formula & space group & system & method & remark & result & expt. \\
\hline
SrZrSb & I4/mmm, no. 139 & - & HSE & - & volume 29.7 Å³ per atom & - \\
GaAl2P2Sb & I-4m2, no. 119 & - & rSCAN & - & volume 23.1 Å³ per atom & - \\
Zn2SnO4 & I41/amd, no. 141 & at 9 GPa & GGA-PBEsol & without LO-TO splitting & highest zone-center phonon 688 cm⁻¹ & Zn2SnO4 (inverse spinel, Fd-3m) at ambient pressure: highest zone-centre phonon 667 cm⁻¹ (ceramic, 300 K, Raman spectroscopy) \\
BaCa2O3 & Immm & - & LDA & doubtful & electron effective mass 0.55 electron masses & - \\
ScVO2Br2 & Pmm2, no. 25 & - & PBEsol+SOC & - & magnetic moment 0.33 μB per atom & - \\
MgAgCu2 & I4/mmm & - & LDA & - & formation energy -0.06 eV per atom & - \\
ZnCd4SSe4 & Imm2, no. 44 & +1.5% shear strain between [100] and [010] & Stillinger-Weber (force field) & - & lowest optical phonon at the zone centre (negative if imaginary) 56.39 cm⁻¹ & - \\
AlTe & C2/m, no. 12 & - & r²SCAN & - & lattice constant a 7.153 Å; lattice constant b 4.136 Å; lattice constant c 4.134 Å; density 5.141 g/cm³; mean distance to the nearest neighbour 2.920 Å; mean distance from Te to its 6 nearest neighbours 2.923 Å & - \\